First-principles data

r²SCAN predicts that Rb2PbZnF6 (space group Fm-3m) has a unit cell dimension a of 8.867 Å.
HSE06 gives Co_Pt (site 3 of 3) in tetragonal PtS (space group P42/m) (doped with 6.25% cobalt) a unit cell dimension a of 6.418 Å, a lattice constant c of 6.589 Å, a mean dopant-site bond length (CN = 4) of 2.304 Å and a relative change in volume per atom of -0.527 %.
r²SCAN predicts that MoP2 (space group Cmc21) has a unit cell dimension a of 3.162 Å, a unit-cell edge length b of 11.20 Å and a lattice constant c of 5.000 Å. In the lab, it shows a = 3.145, b = 11.184, c = 4.984 Å (X-ray powder diffraction, on the paper's own axes).
r²SCAN gives tetragonal Ba2NiO4 (space group I4/mmm) a unit cell dimension a of 3.946 Å and a lattice constant c of 13.04 Å.
GGA-PBEsol gives Cl substituting for O in UOTe (space group P4/nmm) (1 in 8) a unit cell dimension a of 3.992 Å, a lattice constant c of 7.467 Å, a mean dopant-site bond length (CN = 4) of 2.582 Å and a relative change in volume per atom of 3.722 %.
r²SCAN predicts that Co_Mn in L10 MnAl (1 of 16 replaced) (remark: doubtful) has a unit cell dimension a of 2.741 Å, a lattice constant c of 3.534 Å, a mean dopant-site bond length (CN = 12) of 2.639 Å and a relative change in volume per atom of -0.350 %.
r²SCAN predicts that Te_As (next to 1 Ga and 3 In) in triclinic In6GaAs3Sb4 (space group P1) (1 of 6 replaced) has a unit cell dimension a of 4.514 Å, a unit-cell edge length b of 9.995 Å, a lattice constant c of 11.00 Å, a mean dopant-site bond length (CN = 4) of 2.903 Å and a relative change in volume per atom of 2.555 %.
r²SCAN gives Au2Cu (space group I4/mmm) a unit cell dimension a of 2.914 Å and a lattice constant c of 10.99 Å.
r²SCAN predicts that As_Sb in rhombohedral Fr5AgSb2 (space group R-3m) (1 of 8 replaced) has a unit cell dimension a of 6.603 Å, a lattice constant c of 30.67 Å, an average distance from the impurity site to its closest neighbour of 2.514 Å and a relative change in volume per atom of -1.456 %.
r²SCAN gives a sheet of Hf2TaSSe5 a unit cell dimension a of 3.652 Å, a unit-cell edge length b of 19.04 Å and a geometric thickness (center to center of the outermost atoms) of 3.213 Å.
GGA-PBEsol gives N substituting for O (site 1 of 9) in US2O9 (space group P-1) (1 in 18) a unit cell dimension a of 6.611 Å, a unit-cell edge length b of 6.918 Å, a lattice constant c of 8.147 Å, an average distance from the impurity site to its closest neighbour of 1.526 Å and a relative change in volume per atom of 1.260 %.
r²SCAN gives purple plague (AuAl2) (space group Fm-3m) a unit cell dimension a of 6.010 Å. Experimentally, it has a = 6.01 Å (fluorite type).